At the LDA level, LaInSb [I41md] shows a N(E) within ~0.2 eV of EF of 0.453 states/eV per atom.
According to LDA, NaO4I [I41/a] (+2.4% uniaxial strain along [110]) (remark: without LO-TO splitting) has a highest-frequency Γ mode without LO–TO splitting of 824 1/cm. In the lab, unstrained NaO4I (I41/a) shows a highest zone-centre phonon of 847.3 cm⁻¹ (powder, 293 K, Raman).
According to PBEsol, ordered ZrGe₀.₇₅Sn₀.₂₅ [#156] (-1.2% biaxial strain in the (0001) plane) has an εzz (z normal to the (0001) plane) of 1.399 %.
According to LAK, HfSiC₂ [#156] (remark: doubtful: it includes the strain energy of another functional's geometry) has a formation energy from the elements of -0.19 eV per atom.